HSE06 gives lanthanum scandium aluminum nitride (LaSc11Al12N24) (Pm, #6) a computed band gap with spin-orbit coupling of 3.83 eV, a density of 3.61 g/cm³ and an energy above competing phases of 210 meV/atom.
r2SCAN gives the (111) surface of sodium silver hafnium sulfide (NaAg3HfS4) (P-43m, #215) a surface energy of 0.51 J/m2.
r2SCAN gives the (010) surface of titanium tin oxide (TiSn3O8) (Immm, #71) a surface energy of 1.21 J/m2.
r2SCAN gives calcium cobalt iodide (Ca2Co2I) (P63/mmc, #194) (remark: the magnetic order is undecided) a largest atomic moment of 1.66 μB, a magnetisation of 0.00 T, a size of the spin polarisation at Fermi level of 0.00 % and a lead of parallel spins over the best other order of -1 meV per magnetic atom.
r2SCAN predicts that barium manganese oxide (BaMn3O6) (C2/m, #12) has a bulk modulus of 80 GPa.
r2SCAN+rVV10 gives the (0001) surface of Pb2Bi2Se5 (P-3m1) an ionization energy of 6.08 eV.
r2SCAN+rVV10 gives a neutral Tl vacancy in TlEr3Te2 (C2/m) (remark: 4f moments left out) a change of the net moment by a vacancy of 0.00 μB.
RPBE predicts that the (110) surface of GdIn intermetallic (P4/mmm, #123) has an adsorption energy of H by RPBE of -0.31 eV, an adsorption energy of OH by RPBE of -1.35 eV and an adsorption energy of H less that of OH by RPBE of 1.04 eV.
r2SCAN, against HSE06's band edges predicts that an Al interstitial defect in 2H-SiC has a defect's deepest level, from the nearer band edge of 1.03 eV.
r2SCAN predicts that L21 AlFeCo2 has a largest atomic moment of 2.93 μB, a magnetisation of 1.29 T and a size of the spin polarisation at Fermi level of 64 %. As measured, it has a saturation magnetisation of 1.23 T (bulk). As measured, CoFe0.5Al0.5 (Pm-3m) has an ordered moment of 2.68 μB (film, 10 nm, for Fe, 300 K, XMCD sum rules).
r2SCAN gives a neutral O-site vacancy in praseodymium erbium oxide (Pr3ErO6) (Ia-3, #206) (O-rich limit) a formation energy of 6.52 eV.
r2SCAN+U predicts that In7Cu16SbO32 (C2, #5) has a net magnetic moment of 0.00 μB/atom.
r2SCAN gives the (010) surface of gadolinium aluminum tantalum oxide (Gd3AlTa12O36) (Cm, #8) an ionization energy of 6.50 eV.
r2SCAN gives Ag40Au15Al intermetallic (P1, #1) a volume of 17.3 Å³/atom.
r2SCAN+rVV10 predicts that SnCdAg2Se2S2(100) (C2, #5) has a surface energy of 0.35 J/m2.
r2SCAN predicts that HgCu2GeSe3S(010) (Cm, #8) has an adsorption energy of whole CH4 in r2SCAN of -0.11 eV.
r2SCAN+rVV10 predicts that aluminum arsenide (AlAs) has a surface energy of the lowest termination of (001) of 1.332 J/m².
r2SCAN gives niobium indium boride (Nb2InB) (P63/mmc, #194) an elongation of the equilibrium shape of 1, a flatness of the equilibrium shape of 1.037, a share of the equilibrium shape on its main form of face of 37 %, a mean surface energy of the equilibrium shape of 2.15 J/m², a formation energy of a 5 nm particle of -0.189 eV per atom and a sphericity of the equilibrium shape of 0.93.
r2SCAN gives ThPtAl3 intermetallic (I4mm, #107) a net magnetic moment of 0.00 μB/atom.
PBEsol gives the (100) surface of cobalt palladium silicide (CoPd3Si8) (Pm-3m, #221) (without spin polarization) a work function of 4.62 eV.
r2SCAN gives Ca3Ir2Ga2 intermetallic (Pbcm, #57) a shear modulus of 29 GPa and a Young's modulus of 76 GPa.
r2SCANh gives calcium magnesium zinc nitride (CaMg40Zn7N32) (Imm2, #44) a computed band gap of 2.06 eV.
the study of adsorption in HSE06 (starting from r2SCAN+rVV10's structures) gives Ga4GeSb2Se(110) (I-4, #82) (slab: large) an adsorption energy of CO by HSE06 of -0.23 eV.
r2SCAN gives PbAlO4B (Pnma, #62) a formation energy of -2.53 eV/atom.
r2SCAN predicts that sodium strontium ruthenium oxide (NaSr3RuO6) (R-3c, #167) has a formation energy of -2.43 eV/atom.
r2SCAN+rVV10 gives C2SO4F4 (P21/c, #14) a computed least direct gap of 7.06 eV.
HSE06 gives CdBeSi2As4 (I-42m, #121) a formation energy of -0.17 eV/atom.
r2SCAN, against HSE06's band edges predicts that Co on the Sn site in alpha-PbO2-type SnO2 has a defect's donor level, below the conduction-band bottom of 1.85 eV, a defect's acceptor level, above the valence-band top of 2.28 eV and a defect's deepest level, from the nearer band edge of 1.29 eV.
r2SCAN+rVV10 predicts that sodium gold telluride (NaAuTe) (Cmcm, #63) (without spin polarization) has a volume of 28.1 Å³/atom. Measurements on NaAuTe (P63/mmc) find a volume of 25.54 Å³/atom (diffraction).
r2SCAN gives hexagonal perovskite Ru2MgBa3O9(11-26) a surface energy of 1.23 J/m2.
r2SCAN gives the (010) surface of ThMn3Al2 intermetallic (Cmmm, #65) an adsorption energy of whole N2 in r2SCAN of -2.54 eV.
r2SCAN predicts that neodymium cobalt gallium hydride (NdCoGaH) (P4/nmm, #129) (remark: 4f moments left out) has a net magnetic moment of 0.00 μB/atom.